Simulation summary

Crystal; Space group; System; Theory; Remark; Result; observed
CuAlTe2; I-42d; +0.8% uniaxial strain along [100]; HSE12s; -; calculated lowest direct bandgap 2.327 eV; unstrained CuAlTe2 (chalcopyrite, I-42d): band gap = 2.06 eV (300 K)
Mg2ZrTiO6; R3, rhombohedral; (11-20) in-plane biaxial strain of -1.2%; GW (G₀W₀@PBEsol); -; calculated lowest direct bandgap 5.850 eV; -
zinc bromide (ZnBr2); I-42d, tetragonal; -; QSGW; -; calculated lowest direct bandgap 6.522 eV; -
Zn2LaAuTe4; P2/m, monoclinic; -; HSE; doubtful; calculated lowest direct bandgap 0.348 eV; -
tantala (Ta2O5); C2/m, monoclinic; under 12 GPa; TPSS; -; calculated lowest direct bandgap 2.234 eV; Ta2O5 (Amm2) at ambient pressure: band gap = 4.0 eV (powder, diffuse reflectance)
Sc2VAsO8; Amm2, orthorhombic; (001) in-plane biaxial strain of +1.5%; evGW0@r2SCAN; -; "calculated lowest direct bandgap 6.325 eV; median photon energy of the optical transitions 10.86 eV"; -
stannite Cu2ZnGeS4; I-42m; +3% uniaxial strain along [001], other dimensions held; HSE; -; "calculated lowest direct bandgap 1.698 eV; median photon energy of the optical transitions 6.802 eV; total energy per atom referenced to zero strain 3.917 meV atom⁻¹; uniaxial tensile stress (negative in compression) 2.972 GPa"; unstrained Cu2ZnGeS4 (stannite, I-42m): band gap = 2.25 eV (300 K, direct)
C8H8Br4; P21/c; at 1.5 GPa; r2SCAN+SOC; -; calculated lowest direct bandgap 3.569 eV; -
anti-K2NiF4-type Ca4Bi2O; -; -; MGGAC; -; calculated lowest direct bandgap 1.842 eV; -
PbHg2ZnSe4; R3m, rhombohedral; -; TPSS; -; calculated lowest direct bandgap 0.256 eV; -
orthorhombic inverse perovskite Ca3SiO; Pnma, orthorhombic; -; LC-ωPBE; -; calculated lowest direct bandgap 4.652 eV; band gap = 0.87 eV (powder, diffuse reflectance)
V2Se5; Pmmn, orthorhombic; -; HISS; -; "calculated lowest direct bandgap 1.538 eV; harmonic average of the effective mass of holes over crystal directions 0.696 m0"; -
BaCdS2O8; R-3, rhombohedral; -; M06-SX; -; calculated lowest direct bandgap 7.279 eV; -
strontium manganite (SrMnO3); R-3c, rhombohedral; magnetic moments reversed on every other (0001) plane; HSE; -; "calculated lowest direct bandgap 1.987 eV; largest atomic spin magnetic moment 2.653 Bohr magnetons; energy relative to the FM-initialized state -90.16 meV per Mn atom"; "SrMnO3 (4H hexagonal perovskite, P63/mmc): band gap = 2.5 eV (film, UV-Vis transmission); SrMnO3 (cubic, Pm-3m): ordered moment = 2.6 μB (for Mn, 77 K)"
Ca3As2; P63/mmc; -; GW (G₀W₀@r2SCAN); -; "calculated lowest direct bandgap 2.589 eV; median photon energy of the optical transitions 5.241 eV"; -
C8O4Te2; Pnnm, orthorhombic; -; DD-RSH-CAM; -; calculated lowest direct bandgap 2.437 eV; -
LaInS2; R-3m, rhombohedral; under 0.5 GPa; AM05; -; calculated lowest direct bandgap 1.996 eV; -
C14H8Se2; P21/c, monoclinic; constrained to the C14H8S2 lattice; mBEEF; -; calculated lowest direct bandgap 2.514 eV; -
C9H8ClNO3; P-1; -; optB86b-vdW; -; calculated lowest direct bandgap 3.252 eV; -
MgBeZn4S6; Cm, monoclinic; -; r2SCANh; -; calculated lowest direct bandgap 3.887 eV; -
CuNCO; Cm; +2.4% uniaxial strain along [010]; DFT-LDA; -; calculated lowest direct bandgap 2.661 eV; -
In3Ga2AlP6; Pm, monoclinic; +6.75% shear deformation between [010] and [100]; GW (G₀W₀@PBEsol); -; calculated lowest direct bandgap 1.486 eV; -
KAgC2N2; R-3m, rhombohedral; -; DD-r2SCANH; -; calculated lowest direct bandgap 7.381 eV; -
Cs2H2Te; C2/c, monoclinic; (010) in-plane biaxial strain of +2%; r²SCAN; -; calculated lowest direct bandgap 3.287 eV; -